First-principles data

Crystal, Space group, System, experimental value, Functional, Remark, Result
K2LiAs, "Cmcm, No. 63", -, -, PET-OMat-S (machine-learned potential), -, ΔEf -0.46 eV per atom
Rb2Sn2O3, "R-3m, No. 166", -, volume = 23.07 Å³/atom (diffraction), PBE+D3(BJ), -, volume 23.2 Å3/atom
CdZnTe2, "R3m, No. 160", "neutral Cd-on-Te antisite defect (Cd_Te) (next to 1 Cd and 3 Zn), 28-atom cell", -, PBE, doubtful, net spin magnetization integrated over the cell 0.500 Bohr magnetons; largest on-site spin moment 0.030 Bohr magnetons
Rb4TiSe4, "P-43m, No. 215", "neutral interstitial Rb (Rb_i), 36-atom cell", -, PBEsol, -, maximum host-atom displacement 0.547 angstrom
Ga4AlSb5, "Cm, No. 8", "neutral Al-on-Ga antisite defect (Al_Ga) (site 2 of 2), 30-atom cell", "Al0.2Ga0.8Sb (alloy, F-43m): band gap = 0.94 eV (300 K, cast ingot, p-type 8.6e17 to 2.8e18 cm-3, optical)", HSE06@PBE, -, computed widest gap in the density of states around EF 0.981 eV; computed HOMO-LUMO gap 0.981 eV
Ge2SSe, "Pm, No. 6", -, -, rev-vdW-DF2, -, conduction-band effective mass 0.26 m₀
half-Heusler HfNiSn, "F-43m, No. 216", "In on the Sn site (In_Sn), 1 in 8", -, LDA, -, substitution energy E_sub 1.22 eV
MgZn2O3, Immm, "(001) surface, 18.0 Å film", -, PBE, -, valence band maximum below the vacuum level 5.37 eV
Co3Ni2Si10, C2/m, "(001) surface, 8.1 Å film", -, LDA, -, electronic DOS in a window of about ±0.2 eV centered on the Fermi energy 0.554 states/eV per atom
rocksalt MgS, "Fm-3m, No. 225", "(001) facet, 15.7 Å film", -, PBEsol, -, electron affinity 2.79 eV
GeSiO4, C2, "neutral Si vacancy, 36-atom cell, from the pure elements", -, SevenNet-l3i5 (machine-learned potential), -, formation energy E_f 14.34 eV
AuGaAl, "F-43m, No. 216", "(110) facet, 10.8 Å film", -, PET-OMat-S (machine-learned potential), -, surface energy σ 0.85 J/m^2
zinc-blende GaP, F-43m, -, "band gap = 2.26 eV (cubic, 300 K)", r2SCAN, -, computed band gap Eg 1.93 eV
GaBP2, "P3m1, No. 156", -, -, PBEsol, -, computed band gap Eg 0.23 eV
InGa2Al2As5, "R3m, No. 160", "(11-20) facet, 4.0 Å film", -, LDA, -, mean nearest-neighbour (NN) spacing 2.400 angstrom; film thickness measured between the outermost atomic centers 2.865 angstrom; separation of the closest pair of atoms 2.373 angstrom
fluorite-type PtAl2, -, "(110) facet, 10.5 Å film", -, PBE, -, workfunction 4.48 eV
AgP2BiSe6, "R-3, No. 148", -, "volume = 25.30 Å³/atom (293 K, diffraction)", r2SCAN+rVV10, -, volume 25.7 Å3/atom
TiO2, "P6_222, No. 180", "(10-11) facet, 7.8 Å film", -, r2SCAN, -, mean nearest-neighbour (NN) spacing 1.812 angstrom; film thickness measured between the outermost atomic centers 5.220 angstrom; separation of the closest pair of atoms 1.799 angstrom
InAlO3, C2/m, "(100) surface, 12.6 Å film", -, PBEsol, -, mean nearest-neighbour (NN) spacing 1.854 angstrom; film thickness measured between the outermost atomic centers 10.47 angstrom; separation of the closest pair of atoms 1.759 angstrom
FeRu, "Fd-3m, No. 227", "(001) facet, 7.3 Å film", -, optB88-vdW, not the ground state; doubtful, electronic DOS in a window of about ±0.2 eV centered on the Fermi energy 1.496 states/eV per atom
Ta2O5, "Cmmm, No. 65", "(010) facet, 19.7 Å film", -, revPBE, -, valence band maximum below the vacuum level 5.21 eV
SiGe, "C2/c, No. 15", "(001) facet, 11.1 Å film, hydrogen-capped", "Si0.5Ge0.5 (alloy, amorphous): optical gap = 1.43 eV (film, hydrogenated a-Si,Ge:H, about 50 at.% Ge, magnetron sputtered, Tauc plot)", PBEsol, -, computed band gap Eg 1.07 eV
chalcopyrite MgSiN2, I-42d, "neutral Si vacancy, 32-atom cell", -, PBEsol, -, average outward relaxation of the first-neighbor shell around the defect 0.333 angstrom; maximum host-atom displacement 0.340 angstrom
Hf4CN2, "I4/mmm, No. 139", "O on the N site (O_N), 1 in 10", -, r2SCAN, -, electronic DOS in a window of about ±0.4 eV centered on the Fermi energy 0.401 states/eV per atom
BO2N, "Pmm2, No. 25", "sheet, 3 layers", -, SevenNet-0+D3(BJ) (machine-learned potential), -, cleaving energy 0.04 J/m^2
FeOCl-type ZrNBr, -, -, -, LDA, -, mh* (harmonic average over directions) 0.671 m₀
FeSe, "P4/nmm, No. 129", "sheet, 3 layers", "FeSe (P4/nmm): work function = 5.05 eV (on the (001) face, by laser photoemission, on a cleaved crystal)", LDA, doubtful, workfunction 4.38 eV
MgZnCl4, "C2/m, No. 12", -, -, PET-OMAD-S+D3(BJ) (machine-learned potential), -, polycrystalline shear modulus in the Voigt-Reuss-Hill approximation 12.87 GPa; aggregate Young's modulus Y (VRH) 33.14 GPa; Poisson's ratio νH in the Hill approximation 0.287
Zn2SnO4, "Pbam, No. 55", "(010) facet, 4.9 Å film", -, r2SCAN, -, surface energy σ 0.61 J/m^2
WMo3S5Se3, "Cm, No. 8", -, -, PBE, -, computed widest gap in the density of states around EF 0.750 eV; computed HOMO-LUMO gap 0.750 eV
CoCu, "P-6m2, No. 187", "(11-20) facet, 6.2 Å film", -, PBE, -, mean nearest-neighbour (NN) spacing 2.395 angstrom; film thickness measured between the outermost atomic centers 5.004 angstrom; separation of the closest pair of atoms 2.313 angstrom
Pt2CdSn, "P-6m2, No. 187", "(11-20) facet, 6.2 Å film", -, r2SCAN, doubtful, electronic DOS in a window of about ±0.2 eV centered on the Fermi energy 0.388 states/eV per atom